Simulation summary

Crystal & Space group & Case & Method & Remark & Result & experiment \\
\hline
cobalt & Fm$\bar{3}$m, #225 & - & LDA (VWN) & - & total magnetic moment per atom 1.5 Bohr magnetons per atom & saturation moment per atom = 1.753 μB (fcc, 0 K) \\
GeSb2S4 & - & sheet, on the lattice of GeSb2Se4 & rev-vdW-DF2 & - & average nearest-neighbour interatomic distance 2.688 angstrom; z$_{max}$ − z$_{min}$ of the atomic positions 9.654 angstrom; average distance from the S site to its first coordination shell 2.756 angstrom & - \\
rhombohedral Bi & R-3m & - & PET-OMat-S (machine-learned potential) & - & lowest zone-centre optic mode frequency (negative when imaginary) 78.61 1/cm & - \\
CuLaS$_{2}$ & P2$_{1}$/c, #14 & under 8 GPa pressure & GGA-PBEsol & - & a-axis length 6.168 angstrom; lattice parameter b 7.120 angstrom; c lattice constant 6.662 angstrom; mass density 6.106 g/cm3; average nearest-neighbour interatomic distance 2.392 angstrom; shortest center-to-vertex distance in the S coordination polyhedron 2.242 angstrom & CuLaS2 (monoclinic, P21/c) at ambient pressure: density = 5.29 g/cm³ (single crystal, directly measured density); CuLaS2 (P21/c): a = 6.619, b = 7.31, c = 6.926 Å (diffraction, on the paper's own axes) \\
Os$_{2}$LaSi$_{2}$ & I4/mmm, #139 & - & PET-OMat-S (machine-learned potential) & - & cell volume per atom 18 Å^3/atom & - \\
W$_{4}$S$_{3}$Se$_{5}$ & P3m1, #156 & - & PBE+D3(BJ) & - & cell volume per atom 19 Å^3/atom & - \\
MgV3Mn4O12 & R-3 & - & PBE+U & - & total magnetic moment per atom 1.1 Bohr magnetons per atom & - \\
Zr$_{2}$HfN$_{3}$ & I4/mmm, #139 & - & r²SCAN & - & density of states within about 0.2 eV of the Fermi energy 0.303 states/eV per atom & - \\
W$_{2}$Ta$_{2}$S$_{5}$Se$_{3}$ & Cm, #8 & (100) plane strained biaxially by +3% & PBE+D3(BJ) & - & longest Ta bond length in the first coordination shell 2.626 angstrom; ε$_{⊥}$ (normal to the (100) plane) -0.673 % & - \\
NdNiAl4 & Cmcm, no. 63 & - & GGA-PBE & - & a-axis length 4.118 angstrom; lattice parameter b 15.75 angstrom; c lattice constant 6.658 angstrom & - \\
NbTa$_{5}$N$_{6}$ & P$\bar{6}$, #174 & -2.4% [11$\bar{2}$0] uniaxial strain & GGA-PBEsol & - & cell volume per atom 11 Å^3/atom & - \\
Zr$_{2}$TaBa$_{3}$O$_{9}$ & P4/mmm, #123 & - & GGA-PBE & - & mass density 6.863 g/cm3; average nearest-neighbour interatomic distance 2.257 angstrom; a-axis length 4.197 angstrom; c lattice constant 12.63 angstrom; ⟨d$_{NN}$⟩ (Zr site, 6-fold coordination) 2.114 angstrom & - \\
Ge$_{2}$SbGaS$_{5}$ & P3m1, #156 & - & r²SCAN+rVV10 & doubtful: the gap is so narrow that the bands may be inverted & electron effective mass 0.27 m₀ & - \\
WAs2 & C2/m & - & r²SCAN+rVV10 & - & density of states within about 0.2 eV of the Fermi energy 0.379 states/eV per atom & - \\
Al$_{2}$YInN$_{4}$ & Pmm2, #25 & - & PET-OMAD-S (machine-learned potential) & - & lowest zone-centre optic mode frequency (negative when imaginary) -318.9 1/cm & - \\
PdCuCoSn & P3m1 & - & GGA-PBEsol & - & mass density 9.108 g/cm3; average nearest-neighbour interatomic distance 2.431 angstrom; a-axis length 3.876 angstrom; c lattice constant 4.870 angstrom; ⟨d$_{NN}$⟩ (Pd site, 6-fold coordination) 2.535 angstrom & - \\